## NaAcMg4Zn12N12 (R3)
r²SCANh results
volume: 11.8 Å³/atom

## V2O5 (P4/n)
HSE06 results
theoretical least direct gap: 2.40 eV
density: 3.09 g/cm³
energy above competing phases: -39 meV/atom
observed: V2O5 (Pmmn): smallest direct gap 2.3 eV (powder, diffuse reflectance), density 3.357 g/cm³

## InAlS3 (P61)
HSE06 results
theoretical band gap: 3.47 eV

## Y2Bi12GeRuO24 (R-3)
r2SCAN results
magnetic moment: 0.00 μB/atom

## Tl13Sb5O2 (P-1)
r2SCAN results
shear modulus: 8 GPa
Young's modulus: 21 GPa

## Ir8Zn4GaSi3 (P4/mmm)
r2SCAN results
formation energy: -0.46 eV/atom

## Rb2HgSe2 (I4/mmm)
r²SCAN+rVV10 results
magnetic moment: 0.00 μB/atom

## Ba3Ho2O5Cl2 (I4/mmm)
r2SCAN results
formation energy: -3.36 eV/atom

## CuInZrSe2S (Cmcm)
HSE06 with spin-orbit coupling results
share of Rashba's pattern in the conduction edge's spins in HSE06: 0.00 %
valley splitting of the valence edge in HSE06: 0.000 meV
excess of the least direct gap over the band gap with spin-orbit coupling in HSE06: 0.00 eV

## Zr28Ti8In8Pb5SnC20Bi6Te (Cm)
r2SCAN results
volume: 18.8 Å³/atom

## HgTiO3 (R-3)
r²SCAN+U results
volume: 12.4 Å³/atom

## Ag8Al6RhHfF32 (P-1)
r2SCAN results
remark: the magnetic order is undecided
magnetic moment: 0.02 μB/atom

## Zr10IrVO24 (P1)
r²SCAN+U results
shear modulus: 83 GPa
Young's modulus: 218 GPa

## InSe (Pnnm)
r2SCAN results
shear modulus: 18 GPa
Young's modulus: 43 GPa

## spinel MnV2O4
SCAN results
remark: the magnetic order is undecided
largest atomic moment: 3.88 μB
magnetisation: 0.46 T
observed: ordered moment 4.2 μB (for Mn, roughly, at 5 K, by neutron diffraction, on a powder), saturation moment per atom 0.293 μB (spinel)

## Ba3BiBO3 (P6_3/mmc)
HSE06 results
theoretical band gap: 2.32 eV

## LaOBr (P4/nmm)
r2SCAN results
bulk modulus: 42 GPa

## Mg4Se3S (P-6m2), (10-13) surface
r²SCAN+rVV10 results
surface energy: 0.81 J/m2

## CsTa14Nb4W4As4 (P4/mmm)
r2SCAN results
density: 12.57 g/cm³
energy above competing phases: 32 meV/atom
cohesive energy: 6.98 eV/atom
states at Fermi level: 0.69 per eV per atom

## Bi4AlGe4O14(AsO4) (P-1)
HSE06 results
magnetic moment: 0.00 μB/atom

## ScRhO3 (R3c), ion: Cu, by: interstitial, directions: 1
HSE06 (on a learned potential's structures, which DFT didn't relax again where its forces were small, with any size correction from that potential's own relaxations, and in HSE06's lattice) results
migration barrier for interstitial Cu along the easiest path, by HSE06: 1.49 eV

## FeNi3Si2P10 (P-1)
r2SCAN results
formation energy: -0.34 eV/atom

## IrSi (P213), (100) surface
r2SCAN results
work function: 4.68 eV
observed: IrSi (Pnma): work function 5.08 eV (photoemission in UHV)

## Sn2O2Br (I4/mmm)
r²SCAN+rVV10 results
theoretical band gap: 0.00 eV